Simulation summary

When AlB₂C (R3̄m) is calculated with DFT (r2SCAN), the crystal density is 2.86 g/cc, the energy above the convex hull of competing phases is 511 meV atom⁻¹, the atomization energy per atom is 5.55 eV/atom and the total DOS at the Fermi energy is 0.29 per eV per atom.
When Ni3N (P6322) is calculated with DFT (r2SCAN), the ΔEf is 0.03 eV/atom.
Experiment gives GeS (Pnma) a volume of 20.48 Å³/atom (diffraction). When orthorhombic germanium monosulfide (Pnma) is calculated with r2SCAN+rVV10, the atomic volume is 21.1 Å3/atom.
We ran DFT-PBEsol on Pt2Tl (P6/mmm) and found that its net magnetic moment μ is 0.00 μB per atom.